| Compound | Space group | System | Functional | Remark | Result | expt. |
|---|---|---|---|---|---|---|
| CsDyZnO3 | Cmcm | - | hybrid DFT (HSE06) | - | formation energy -2.31 eV per atom | - |
| Ba5Ga5Pb | P-6m2 | - | DFT (r2SCAN) | - | bulk modulus 31 GPa | - |
| Rh3SnB | P4/mbm | - | r2SCAN, at 300 K with vibrations | - | volume at 300 K with vibrations by r2SCAN 14.06 Å³ per atom | - |
| Ca23MgGe4O32 | Cmmm | - | hybrid DFT (HSE06) | - | formation energy -2.75 eV per atom | - |
| Sr3MoO6(11-20) surface | R-3 | on: anion, u: Mo 0 | r2SCAN+U with 0 eV on Mo | - | adsorption energy of H on an anion -0.60 eV | - |
| Ni3Cu2Al | P-3m1 | - | DFT (r2SCAN) | the magnetic order is undecided | magnetic moment 0.09 μB per atom | - |
| Ta3O8 | Pmc21 | - | hybrid DFT (HSE06) | - | volume 13.4 Å³ per atom | Ta3O8 (Pmma): volume = 13.02 Å³/atom (diffraction) |
| ordered K0.625Na0.375Ta0.375Nb0.625O3 | P1 | - | DFT (r2SCAN) | - | density 5.42 g/cm³; energy above competing phases 12 meV/atom; cohesive energy 6.10 eV/atom | - |
| ordered Ga0.75Al0.25N | Pm | - | at 0 K, r2SCAN | - | largest clamped Pockels coefficient r 0.86 pm/V; largest clamped n³r 10.0 pm/V; largest clamped n³r over the permittivity along the field 1.00 pm/V | - |
| CoSc3O7 | Amm2 | - | DFT (r2SCAN) | - | density 4.41 g/cm³; energy above competing phases 105 meV/atom; cohesive energy 6.17 eV/atom | - |
| Ga3SiCN3 | P3m1 | - | DFT (r2SCAN) | - | formation energy -0.57 eV per atom | - |
| MnCr2Se4 | C2/m | - | DFT (r2SCAN) | - | density 5.50 g/cm³; energy above competing phases 27 meV/atom; cohesive energy 3.77 eV/atom | - |
| LiNi6Ga6(10-10) surface | P6/mmm | no spin | DFT (r2SCAN) | - | surface energy 1.55 J/m² | - |
| pyrochlore Er2Sn2O7 | - | - | hybrid DFT (HSE06) | 4f levels left out | calculated least direct gap 4.55 eV; calculated band gap with spin-orbit coupling 4.53 eV | - |
| Hf4BN2 | Cmcm | (130) surface | RPBE | - | adsorption energy of H by RPBE -1.25 eV | - |
| SrHfO3 | Pnma | interstitial O | DFT (r2SCAN) | - | binding energy of one added O atom -1.05 eV; volume that one added O atom takes up 6.4 Å³; change of the cell's net moment with one O atom added 0.00 μB | - |
| YBiTe3 | R3m | - | DFT (r2SCAN) | - | electronic permittivity by r2SCAN 13.21 | - |
| CaAl2O4(10-1) surface | P21 | - | DFT (r2SCAN) | - | ionization energy 6.89 eV | - |
| Sc2AsTe | R-3m | - | DFT (r2SCAN) | - | calculated band gap 0.00 eV | - |
| BaAg2Te2 | Pnma | - | a fit to the RPA's screening (on r2SCAN's bands) | - | inverse range of the screening 1.21 Å⁻¹ | - |
| LiSr2NiN2 | Pmmm | - | DFT (r2SCAN) | - | calculated least direct gap 0.24 eV; calculated band gap with spin-orbit coupling 0.15 eV | - |
| Bi2O2S(010) surface | Pnnm | - | the study of adsorption in HSE06+D4 (starting from r2SCAN's structures) | at this coverage | adsorption energy of H by HSE06+D4 0.73 eV | - |
| Zr6CuO | P-1 | (1-12) surface | r2SCAN+rVV10 | - | surface energy 1.82 J/m² | - |
| ordered Cd0.25Zn0.75Ni9O10 | P-1 | - | hybrid DFT (HSE06) | - | volume 9.2 Å³ per atom | - |
| Hf3Ni4As4(011) surface | Immm | no spin | DFT (r2SCAN) | - | work function 4.08 eV | - |
| Fe3C-type Pd3Si | - | - | DFT (r2SCAN) | - | density 9.94 g/cm³; energy above competing phases -52 meV/atom; cohesive energy 4.85 eV/atom; states at Fermi level 0.20 per eV per atom | density = 10.12 g/cm³ (cementite (D011), calculated from X-ray cell) |
| scheelite SrWO4 | - | - | r2SCAN+U | - | formation energy -2.83 eV per atom | formation enthalpy = -1621.3 kJ/mol (298 K) |
| RbSeS4 | P-1 | - | r2SCAN+rVV10 | - | volume 27.9 Å³ per atom | - |
| YNiCu(013) surface | Pmma | no spin | DFT (r2SCAN) | - | surface energy 1.38 J/m² | - |
| AuSb(20-21) surface | P63/mmc | - | r2SCAN+rVV10 | - | surface energy 0.60 J/m² | - |
| moissanite-6H (SiC) | - | (11-20) slab, atoms: as cut | r2SCAN+rVV10 | - | semilocal ionisation energy 6.01 eV; semilocal electron affinity 3.66 eV | SiC (6H, P63mc): electron affinity = 3.8 eV; SiC (cubic, F-43m): ionisation energy = 7 eV (photoemission threshold) |
| Ag8In3 | C2/m | (31-2) surface | DFT (r2SCAN) | - | work function 4.47 eV | - |